First-principles data

At the r²SCAN level, half-Heusler TiCoSb (F-43m) shows an energy of formation of -0.66 eV/atom.
According to r²SCAN, MgTe (F-43m) has an energy of formation of -1.06 eV/atom. In experiments on MgTe (P63mc), the formation enthalpy is -208 kJ/mol (powder, tabulated experimental enthalpy).
According to r²SCAN, Cs2PtC2 (P-3m1) has an energy of formation of -0.18 eV/atom.
At the r2SCAN+rVV10 level, YGaS3 (R3m) shows an energy of formation of -1.53 eV/atom.
According to r²SCAN, Cs2BrClF2 (Cmmm) has an energy of formation of -1.98 eV/atom.
At the r²SCAN level, TiTeSe (P3m1) shows an energy of formation of -1.07 eV/atom.
According to r2SCAN+rVV10, LiBiSe2 (P4/mmm) has an energy of formation of -0.74 eV/atom.
According to DFT-LDA, Ti2V2BeC4 (P3m1) has an energy of formation of -0.67 eV/atom.
According to r²SCAN, KLaS4 (P4/nbm) has an energy of formation of -1.47 eV/atom.
According to r²SCAN, KCrSe (P4/nmm) has an energy of formation of -0.75 eV/atom.
At the r²SCAN level, NdCoO3 (R-3c) shows an energy of formation of -2.51 eV/atom.
At the optB86b-vdW level, GeSbTe3 (R3m) shows an energy of formation of -0.07 eV/atom.
According to r²SCAN, MgPtSn (P4_2/mmc) has an energy of formation of -0.72 eV/atom.
At the HSE06+D3 level, CaHI (P4/nmm) shows an energy of formation of -1.31 eV/atom.
At the GGA-PBEsol level, La6YTh (Fm-3m) shows an energy of formation of 0.03 eV/atom.
At the r²SCAN level, Ca2C3 (C2/m) shows an energy of formation of -0.28 eV/atom.
At the r²SCAN level, PdCuH2 (R-3m) shows an energy of formation of 0.06 eV/atom.
At the r2SCAN+rVV10 level, Rb4K6Tl5Cl15 (C2/m) shows an energy of formation of -1.91 eV/atom.
According to r²SCAN, CuHgSi3As5 (P1) has an energy of formation of -0.07 eV/atom.
According to r²SCAN, Th4Si3Te2 (P-6m2) has an energy of formation of -0.99 eV/atom.
According to vdW-DF-cx, NaCl-type SnSe has an energy of formation of -0.45 eV/atom. Experimentally, SnSe (Pnma) has a formation enthalpy of -88.6 kJ/mol.
At the r²SCAN level, Ni3In2Ga (P-6m2) shows an energy of formation of -0.27 eV/atom.
At the HSE level, tetragonal YNbO4 (I4_1/a) shows an energy of formation of -3.29 eV/atom.
At the r²SCAN level, Na2TlBO3 (Pmmn) shows an energy of formation of -1.91 eV/atom.